Computed values

When MnNi7 (space group Fm-3m) is calculated with PBEsol+DMFT, the calculated band-gap energy is 0.0 eV.
Measurements on unstrained NaInS1.5Se0.5 (alloy, R-3m) find a band gap of 2.89 eV (optical reflectance). We ran MS0 on Na2In2S3Se (space group C2) (keeping the Ag2In2S3Se lattice) and found that its calculated band-gap energy is 2.8 eV.
We ran B1WC on HgBiOSe (space group C2) and found that its calculated band-gap energy is 1.7 eV.
When Zn2YSnN (space group P4/mmm) (keeping the Mg2YSnN lattice) is calculated with HSE06, the calculated band-gap energy is 0.0 eV.
When HfGeS2 (space group R-3m) (keeping the HfSnS2 lattice) is calculated with HISS, the calculated band-gap energy is 0.0 eV.
We ran GW (G₀W₀@PBE) on ordered Mg0.5Zn0.5Se (space group R3m) ((0001)-plane biaxial strain: -3.6%) and found that its calculated band-gap energy is 3.0 eV.
We ran r2SCAN0 on Li2Ag2SeTe (space group P-6m2) and found that its calculated band-gap energy is 1.4 eV.
When CoGeSi (space group P21/m) is calculated with HISS, the calculated band-gap energy is 0.0 eV.
When SO2 (space group P21) (under 6 GPa pressure) is calculated with LAK, the calculated band-gap energy is 2.2 eV.
When Rb2O (space group P42/mnm) is calculated with ωB97X, the calculated band-gap energy is 5.5 eV.
When HgZnSSe (space group P3m1) (+3% biaxial strain in the (0001) plane) is calculated with HSE06, the calculated band-gap energy is 0.9 eV.
We ran HSE06 on K3GaP2O8 (space group C2/m) and found that its calculated band-gap energy is 6.3 eV.
When TiSi3C4 (space group P3m1) (+0.8% uniaxial strain along [0001]) is calculated with MS-B86bl, the calculated band-gap energy is 1.1 eV.
We ran HSE06 on Na2AgCl3 (space group Immm) (+1% biaxial strain in the (001) plane) and found that its calculated band-gap energy is 4.0 eV.
We ran HSE06 on Sc6Co4NiPd (space group I4/mmm) and found that its calculated band-gap energy is 0.0 eV.
When NaAgZnSnS4 (space group I-4) is calculated with mBEEF, the calculated band-gap energy is 1.5 eV.
When Ag2BiGaS4 (space group I-4) is calculated with EV93, the calculated band-gap energy is 1.9 eV.
When LaYSnSe (space group R3m) is calculated with LAK, the calculated band-gap energy is 0.0 eV.
When KAuTe (space group P63/mmc) is calculated with PBEsol0 (remark: doubtful), the calculated band-gap energy is 0.5 eV.
When Sr3TaN3 (space group Cmcm) is calculated with SG4, the calculated band-gap energy is 0.8 eV.
When YHOSe (space group P21/m) (-4.5% biaxial strain in the (001) plane) is calculated with DD-r2SCANH, the calculated band-gap energy is 3.4 eV.
When TaNb2W3C3 (space group P3m1) is calculated with r²SCAN, the calculated band-gap energy is 0.0 eV.
We ran HSE06 on CdHg2Zn2Se5 (space group R3m) ((0001)-plane biaxial strain: +3.6%) and found that its calculated band-gap energy is 0.8 eV.
When MnCoNi10 (space group C2/m) is calculated with r2SCAN+rVV10, the calculated band-gap energy is 0.0 eV.